When WMoAs2Br2 (space group #156) (ε_biax = -2% in the (0001) plane) is calculated with r²SCAN+D3(BJ), the average volume per atom is 19.9 A^3/atom. We ran DFT (LDA) on YbCo2Ga2 (space group #139) and found that its average volume per atom is 15.0 A^3/atom. We ran DFT-PBEsol on NiAs-type magnesium telluride (ε_biax = +4.5% in the (0001) plane) and found that its average volume per atom is 27.4 A^3/atom. Experiment gives unstrained MgTe (P63mc) a volume of 33.00 Å³/atom (diffraction). When Ca2PbBiO6 (space group #146) (ε_biax = -0.5% in the (10-10) plane) is calculated with DFT-PBEsol, the average volume per atom is 14.5 A^3/atom. We ran PET-OMat-S (machine-learned potential) on EuPt (space group #63) and found that its average volume per atom is 24.7 A^3/atom. We ran DFT (LDA) on hexagonal C40 titanium disilicide (ε_biax = +2% in the (10-10) plane) and found that its average volume per atom is 14.0 A^3/atom. As measured, unstrained TiSi2 (Fddd) has a volume of 14.14 Å³/atom (diffraction). When V4CoSe8 (space group C2/m) is calculated with DFT-PBEsol, the average volume per atom is 17.2 A^3/atom. When Ga2Al2B3As7 (space group #160) (at a pressure of 15 GPa) is calculated with DFT-PBEsol, the average volume per atom is 16.4 A^3/atom. We ran PET-OMAD-S+D3(BJ) (machine-learned potential) on wurtzite gallium phosphide (at a pressure of 2 GPa) and found that its average volume per atom is 19.1 A^3/atom. Experiment gives GaP (F-43m) at ambient pressure a volume of 20.24 Å³/atom (diffraction). When FeCo2Pt (space group P4/mmm) is calculated with MACE-MPA-0 (machine-learned potential), the average volume per atom is 12.6 A^3/atom. When Hf2CrMn3 (space group R-3m) is calculated with PET-OMat-S (machine-learned potential), the average volume per atom is 14.4 A^3/atom. We ran DFT-PBEsol on RhSn2 (space group Cmce) and found that its average volume per atom is 20.2 A^3/atom. Measurements on RhSn2 (I4/mcm) find a volume of 19.37 Å³/atom (diffraction). We ran DFT-PBEsol on ZrFeRhGa (space group #216) and found that its average volume per atom is 14.4 A^3/atom. We ran BEEF-vdW on Hf2PdSi2 (space group #127) and found that its average volume per atom is 16.7 A^3/atom. When Co2NiPd2Al5 (space group #2) is calculated with DFT-r2SCAN, the average volume per atom is 12.6 A^3/atom. We ran DFT-PBEsol on CrFe5Cu2 (space group #139) (remark: doubtful) and found that its average volume per atom is 10.8 A^3/atom.